At the r2SCAN+rVV10 level, Ga6 Sn1 Te10 [C2, no. 5] shows an average volume per atom of 32 Å^3/atom.
According to r²SCAN, Co1 Mn2 Sn3 [Cmmm, no. 65] has an average volume per atom of 19 Å^3/atom.
According to PBE0, Bi1 O3 Tm1 [R3c, no. 161] has an average volume per atom of 16 Å^3/atom.
According to HSE06+D3, Bi1 Lu1 Te3 [R3m, no. 160] has an average volume per atom of 31 Å^3/atom.
At the r²SCAN level, Be4 O7 W1 [F-43m, no. 216] shows an average volume per atom of 9 Å^3/atom.
At the r2SCAN+rVV10 level, K2 O6 Te1 Zr1 [Fm-3m, no. 225] shows an average volume per atom of 13 Å^3/atom.
At the r²SCAN level, B1 Zr2 [R-3m, no. 166] shows an average volume per atom of 17 Å^3/atom.
According to r²SCAN, Li1 O2 Tb1 [Pnma, no. 62] has an average volume per atom of 13 Å^3/atom.
According to r²SCAN, SrVO2(PO4) [P21/c] has an average volume per atom of 13 Å^3/atom. Experimentally, SrVO2(PO4) (P21/c) has a volume of 12.65 Å³/atom (diffraction).
At the r²SCAN level, C1 Cd1 N2 [R-3m, no. 166] shows an average volume per atom of 13 Å^3/atom. In experiments on it, the volume is 13.10 Å³/atom (diffraction).
At the r2SCAN+D4 level, Te3 Y2 [Fddd, no. 70] shows an average volume per atom of 35 Å^3/atom.
At the rev-vdW-DF2 level, Ge2Se3 [R-3m] shows an average volume per atom of 22 Å^3/atom.